With r²SCAN, we obtain for LuBiMg₂O₆ in #146 a mass density of 7.31 g/cm³, a decomposition energy (negative if stable) of 9 meV per atom and a cohesion energy of 5.20 eV per atom.

Calculations on Ca₂MgRh₂ in #71 with r²SCAN yield an enthalpy of formation of -0.43 eV per atom.

With r²SCAN+U, we obtain for V2O5 in Fdd2 a mass density of 2.37 g/cm³ and a decomposition energy (negative if stable) of 54 meV per atom. When V2O5 (orthorhombic, Pmmn) is measured, the density is 3.35 g/cm³ (theoretical density).

With r²SCAN, we obtain for the (112) MnFe₃Al₄ surface in #139 a surface energy σ of 1.86 J m⁻².

Calculations on Au₂Ti₄N₃ in #166 with r²SCAN yield an enthalpy of formation of -1.42 eV per atom.

With r²SCAN+U, we obtain for Ba₃Fe₂O₇ in #68 a calculated minimum direct energy gap of 0.53 eV.

Calculations on Ti₃AlGeSi₄ in #141 with r²SCAN yield a volume of 14.7 Å³/atom.

Calculations on CuGe₃SbTe in #156 with r²SCAN+rVV10 yield a modulus of rigidity of 29 GPa and an E of 75 GPa.

With r²SCAN, we obtain for the (210) TiW₃ surface in #225 an electron work function of 4.17 eV.

With r²SCAN, we obtain for SrSi in #19 an enthalpy of formation of -0.47 eV per atom. In experiments on SrSi (Cmcm), the formation enthalpy is -103.4 kJ/mol (powder, 298 K, Knudsen effusion mass spectrometry and weight loss).

With r²SCAN, we obtain for Ba2Cu2ThS5 in C2/m a volume of 24.0 Å³/atom. Measurements on it find a volume of 23.49 Å³/atom (100 K, diffraction).

With r²SCANh, we obtain for inverse spinel NiGa₂O₄ in #91 a maximum local magnetic moment of 1.68 Bohr magnetons, a saturation magnetisation μ_0M_s of 0.00 T and an energy gain of the FM state over the most stable alternative spin configuration of -3 meV per magnetic atom.

Calculations on CaCdFeGaO₅ in #19 with r²SCAN+U yield a mass density of 5.42 g/cm³ and a decomposition energy (negative if stable) of 17 meV per atom.

With r²SCAN, we obtain for Nb₁₁WB₁₂ in #6 an enthalpy of formation of -0.82 eV per atom.

Calculations on the (001) CaNi₂Ga₂ surface in #139 with r²SCAN yield a surface energy σ of 1.16 J m⁻².

With GGA-PBEsol, we obtain for Ta₃Re₂ in #139 a calculated E_gap of 0.00 eV.

Calculations on CaNiSi in #62 with r²SCAN yield an enthalpy of formation of -0.51 eV per atom.

Calculations on KNb₅O₈ in #83 with r²SCAN yield a bulk elastic modulus of 183 GPa.

With the study of adsorption in HSE06+D4 (starting from r²SCAN's structures), we obtain for the (103) surface of LaPd2Ga2 in I4/mmm an adsorption energy ΔE_H calculated with HSE06+D4 of -0.72 eV, a HSE06-D4 adsorption energy of CO of -1.24 eV and a HSE06+D4 adsorption energy difference ΔE_H* − ΔE_CO* of 0.52 eV.

Calculations on Y3AlC3 in P63/m with HSE yield a calculated E_gap of 0.79 eV.

With r²SCAN, we obtain for Ni₁₀Pt₆SiTe₃₁ in #156 a volume of 24.3 Å³/atom.

With an optimally tuned hybrid (PBE-based), we obtain for Na2MoO4 in Fddd an optimally tuned short-range exact-exchange fraction of 28.0 % and a Wannier spread Ω of the orbital used for tuning of 3.11 Å².

Calculations on Y₃CuSiSe₇ in #173 with HSE yield a net magnetic moment μ of 0.00 μB per atom.

Calculations on FrTh₂As₃ in #164 with r²SCAN+rVV10 yield a mass density of 7.62 g/cm³ and a decomposition energy (negative if stable) of 16 meV per atom.

Calculations on BaCd₄Al₁₂Te₃Se₆S₁₂ in #42 with r²SCAN yield a volume of 26.1 Å³/atom.

Calculations on GdCu₈Cd₃InGe₃Te₄Se₁₂ in #6 with r²SCAN+rVV10 (remark: the magnetic order is undecided) yield a maximum local magnetic moment of 6.99 Bohr magnetons, a saturation magnetisation μ_0M_s of 0.10 T and an energy gain of the FM state over the most stable alternative spin configuration of 0.0 meV per magnetic atom.

Calculations on the (312) Al₅GeP₄ surface in #82 with GGA-PBEsol yield a surface energy σ of 0.84 J m⁻².

Calculations on NaSbO₃ in #12 (no spin) with r²SCAN yield a mass density of 4.69 g/cm³ and a cohesion energy of 4.16 eV per atom. Experimentally, NaSbO3 (brizziite, R-3) has a density of 4.95 g/cm³ (calculated from X-ray cell).

Calculations on Zn₅TeS₆ in #15 with r²SCAN+rVV10 yield a volume of 20.6 Å³/atom.

Calculations on Hf3TaRu4 in Im-3m with r²SCAN yield a net magnetic moment μ of 0.00 μB per atom.

Calculations on a neutral Se vacancy in Li5AlSiSe2 in P-3m1 (Se-rich) with r²SCAN yield a formation energy of 4.95 eV.

With r²SCAN, we obtain for NbMoSi in #189 a volume of 15.4 Å³/atom.